Q: What does DFT (PBE) give for GePb8C (space group Imm2)?
A: The volumetric mass density is 8.074 g cm⁻³, the mean NN distance is 2.808 Å, the lattice parameter a is 4.189 Å, the lattice parameter b is 4.644 Å, the unit-cell parameter c is 36.84 Å and the Pb-site bond length averaged over the 4 nearest neighbours is 2.967 Å.

Task: estimate the DFT (PBEsol) result for TlLi2CuO2 (space group I4mm).
Answer: volumetric mass density 7.029 g cm⁻³, mean NN distance 2.035 Å, lattice parameter a 3.865 Å, unit-cell parameter c 9.924 Å and Tl-site bond length averaged over the 13 nearest neighbours 2.923 Å

Q: What does r2SCAN meta-GGA give for Na₃AsSe₃ (space group R3c)?
A: The volumetric mass density is 3.610 g cm⁻³, the mean NN distance is 2.630 Å, the lattice parameter a is 11.88 Å, the unit-cell parameter c is 8.595 Å and the Na-site bond length averaged over the 3 nearest neighbours is 2.954 Å.

Q: What does DFT (PBE) give for Li₆HgCl₈ (space group Fm3̄m)?
A: The volumetric mass density is 3.022 g cm⁻³, the mean NN distance is 2.627 Å, the lattice parameter a is 10.49 Å and the Hg-site bond length averaged over the 6 nearest neighbours is 2.672 Å.

Q: What does DFT (PBEsol) give for germanium dioxide (GeO₂) (space group I4₁/amd)?
A: The volumetric mass density is 5.504 g cm⁻³, the mean NN distance is 1.876 Å, the lattice parameter a is 3.727 Å, the unit-cell parameter c is 9.091 Å and the Ge-site bond length averaged over the 6 nearest neighbours is 1.895 Å.
When GeO2 (phase not stated) is measured, the density is 4.228 g/cm³ (given as specific gravity).

Q: What does r2SCAN+rVV10 give for GeZnO₂ (space group P4mm)?
A: The volumetric mass density is 4.919 g cm⁻³, the mean NN distance is 1.994 Å, the lattice parameter a is 3.705 Å and the Ge-site bond length averaged over the 4 nearest neighbours is 2.068 Å.

Task: estimate the DFT (PBEsol) result for SiSn (space group R3̄m).
Answer: volumetric mass density 4.568 g cm⁻³, mean NN distance 2.539 Å, lattice parameter a 4.175 Å, unit-cell parameter c 21.21 Å and Sn-site bond length averaged over the 4 nearest neighbours 2.688 Å

Task: estimate the r2SCAN meta-GGA result for ruthenium arsenide (RuAs) (space group P6₃mc).
Answer: volumetric mass density 7.253 g cm⁻³, mean NN distance 2.351 Å, lattice parameter a 3.817 Å, unit-cell parameter c 6.388 Å and minimum distance from Ru to any other atom 2.351 Å

Task: estimate the DFT (PBEsol) result for NiMnSb (space group I4̄m2) (remark: not the ground state).
Answer: volumetric mass density 7.874 g cm⁻³, mean NN distance 2.526 Å, lattice parameter a 4.141 Å, unit-cell parameter c 5.791 Å and Ni-site bond length averaged over the 8 nearest neighbours 2.526 Å
In the lab, NiMnSb (C1_b half-Heusler, F-43m) shows a density of 7530 kg/m³.

Task: estimate the DFT (PBE) result for Sc₄Ga₃AlN₈ (space group Pm).
Answer: volumetric mass density 4.238 g cm⁻³, mean NN distance 1.990 Å, lattice parameter a 5.945 Å, lattice parameter b 3.368 Å, unit-cell parameter c 10.33 Å and interaxial angle β in the conventional cell 90.06 deg

Task: estimate the DFT-LDA result for SnGe (space group P6₃/mmc).
Answer: volumetric mass density 6.914 g cm⁻³, mean NN distance 2.849 Å, lattice parameter a 3.895 Å, unit-cell parameter c 6.993 Å and minimum distance from Sn to any other atom 2.849 Å

Task: estimate the DFT (PBEsol) result for YNbSi₄ (space group I4/mmm).
Answer: volumetric mass density 4.448 g cm⁻³, mean NN distance 2.632 Å, lattice parameter a 5.131 Å, unit-cell parameter c 8.342 Å and Y-site bond length averaged over the 8 nearest neighbours 2.764 Å

Q: What does DFT (PBE) give for B₂NP (space group R3m)?
A: The volumetric mass density is 3.118 g cm⁻³, the mean NN distance is 1.694 Å, the lattice parameter a is 2.914 Å, the unit-cell parameter c is 14.47 Å and the P-site bond length averaged over the 4 nearest neighbours is 1.882 Å.

Q: What does DFT (PBE) give for Li₂FBr (space group Pmmn)?
A: The volumetric mass density is 3.149 g cm⁻³, the mean NN distance is 2.233 Å, the lattice parameter a is 3.331 Å, the lattice parameter b is 5.157 Å, the unit-cell parameter c is 6.925 Å and the Li-site bond length averaged over the 7 nearest neighbours is 2.507 Å.

Q: What does r2SCAN meta-GGA give for β-tungsten diphosphide?
A: The volumetric mass density is 9.200 g cm⁻³, the mean NN distance is 2.267 Å, the lattice parameter a is 3.184 Å, the lattice parameter b is 11.17 Å, the unit-cell parameter c is 4.990 Å and the minimum distance from W to any other atom is 2.485 Å.
When it is measured, the density is 9.17 g/cm³ (MoP2 type) and a = 3.165, b = 11.16, c = 4.973 Å (diffraction, on the paper's own axes).

Task: estimate the DFT (PBEsol) result for NbWAl₂N₄ (space group P3m1).
Answer: volumetric mass density 7.042 g cm⁻³, mean NN distance 1.914 Å, lattice parameter a 3.042 Å, unit-cell parameter c 22.77 Å and Nb-site bond length averaged over the 4 nearest neighbours 2.061 Å